According to vdW-DF2, the tetragonal LaAu$_2$In$_2$ (100) surface (space group No. 139) (d$_{slab}$ = 8.7 Å) has an average DOS within approximately ±0.2 eV of the Fermi level of 0.603 states/eV per atom.
According to DFT-HSE06, Mg5ZnO6 (space group P-3m1) has a calculated widest gap in the density of states around E$_F$ of 5.344 eV and a calculated energy separation between the highest filled and lowest empty states of 5.344 eV.
At the r2SCAN+rVV10 level, the (110) surface of V5Cr4 (space group I4/mmm) (12.3 Å film) shows an average DOS within approximately ±0.2 eV of the Fermi level of 1.001 states/eV per atom.
According to DFT-PBEsol, orthorhombic VCoAs (space group No. 62) has a mean atomic volume of 12.3 Å³/atom.
According to DFT-r2SCAN, a neutral P self-interstitial in tetragonal Y$_2$RuNi$_3$P$_4$ (space group No. 115) (30 atoms/cell) has a largest atomic shift in the host crystal of 0.889 angstrom.
At the DFT-HSE06 level, a (311) slab of cubic molybdenum dioxide (MoO$_2$) (space group No. 225) (d$_{slab}$ = 8.9 Å) shows a magnetic moment of 0.67 Bohr magnetons per atom.
At the DFT-r2SCAN level, orthorhombic La$_2$AuCu$_4$Sn$_3$ (space group No. 21) shows a cell length a of 6.346 angstrom, a b-axis lattice constant of 6.371 angstrom and a lattice parameter c of 10.35 angstrom.
At the MACE-MPA-0+D3(BJ) (machine-learned potential) level, Si7C2Ge5 (space group C2) shows a ΔH$_f$ of 0.16 eV per atom.
At the DFT-r2SCAN level, the (001) surface of Ti2TaW2Mo4 (space group C2/m) (6.7 Å film) shows an average distance from each atom to its closest neighbor of 2.657 angstrom, a slab thickness d between the centres of the outermost atoms of 4.466 angstrom and a minimum atomic pair distance r$_{min}$ of 2.590 angstrom.
According to BEEF-vdW, Bi incorporated on the Ta sublattice in triclinic TaNb$_3$Mo (space group No. 2) (1 out of 6) has an average DOS within approximately ±0.4 eV of the Fermi level of 1.018 states/eV per atom.
According to r2SCAN+SOC, the (110) surface of VPt4 (space group I4/m) (13.0 Å film) (remark: doubtful: it includes the strain energy of another functional's geometry) has a surface formation energy of 2.36 J m⁻².
At the DFT-r2SCAN level, the cubic Ir$_4$InSe$_8$ (001) surface (space group No. 216) (d$_{slab}$ = 10.6 Å) shows an average distance from each atom to its closest neighbor of 2.460 angstrom, a slab thickness d between the centres of the outermost atoms of 8.447 angstrom and a minimum atomic pair distance r$_{min}$ of 2.371 angstrom.
According to vdW-DF-cx, tetragonal MnPt$_4$Ni$_5$ (space group No. 83) has an average DOS within approximately ±0.2 eV of the Fermi level of 1.534 states/eV per atom, a spin polarisation near the Fermi level of -22.97 % and a largest local spin magnetic moment μ$_{spin}$ of 3.428 μ_B.
According to DFT-HSE06, the tetragonal Co$_8$Ga (001) surface (space group No. 139) (d$_{slab}$ = 5.2 Å) (remark: doubtful: it includes the strain energy of another functional's geometry) has a surface formation energy of 1.62 J m⁻².
Experimentally, undoped BaTiO3 (tetragonal, P4mm) has a band gap of 3.3 eV. According to DFT-HSE06, Ru substituting for Ti (site 1 of 2) in BaTiO3 (space group C2221) (1 in 6) (remark: doubtful: the cell isn't fully relaxed) has a calculated widest gap in the density of states around E$_F$ of 1.098 eV, a calculated energy separation between the highest filled and lowest empty states of 1.098 eV, a total spin magnetic moment of the cell of 2 μ_B and a largest local spin magnetic moment μ$_{spin}$ of 1.314 μ_B.
At the DFT (LDA) level, the trigonal HgBi$_2$ (10-10) surface (space group No. 164) (d$_{slab}$ = 7.8 Å) shows a work function of 4.33 eV.
At the DFT-HSE06 level, a neutral B vacancy in Hf4BN3 (space group Pm-3m) (32-atom cell) shows an average DOS within approximately ±0.4 eV of the Fermi level of 0.241 states/eV per atom.
According to r2SCAN+SOC, tetragonal Mg$_2$LaPd$_2$ (space group No. 139) (remark: doubtful: it includes the strain energy of another functional's geometry) has a ΔH$_f$ of -0.66 eV per atom.
Experiment gives TiPdSi (Pnma) a = 6.324, b = 3.779, c = 7.394 Å (quoted from experiment, on the paper's own axes). According to DFT-r2SCAN, TiPdSi (space group Pnma) has a cell length a of 6.338 angstrom, a b-axis lattice constant of 3.771 angstrom and a lattice parameter c of 7.394 angstrom.
At the r2SCAN+D3(BJ) level, the hexagonal Zr$_2$TiN (11-20) surface (space group No. 194) (d$_{slab}$ = 7.9 Å) shows a surface formation energy of 2.34 J m⁻².
According to PET-MAD-S 1.6 (machine-learned potential), tetragonal MgLaZn$_2$In (space group No. 119) (remark: without LO-TO splitting) has a top zone-centre optical mode of 229 cm-1.
According to r2SCAN+rVV10, monoclinic polonium tetraiodide (PoI$_4$) (space group No. 15) has a calculated widest gap in the density of states around E$_F$ of 1.745 eV and a calculated energy separation between the highest filled and lowest empty states of 1.745 eV.
According to DFT-r2SCAN, Bi substituting for Te in a sheet of Ga2S2Te (1 in 12) has a work function of 5.36 eV.
At the DFT-r2SCAN level, a neutral O interstitial in cubic YPd$_3$Se$_4$ (space group No. 223) (32 atoms/cell) (remark: doubtful: the moment doesn't fit the electron count, so bands are partly filled on this k-mesh) shows a total spin magnetic moment of the cell of 0.618 μ_B and a largest local spin magnetic moment μ$_{spin}$ of 0.556 μ_B.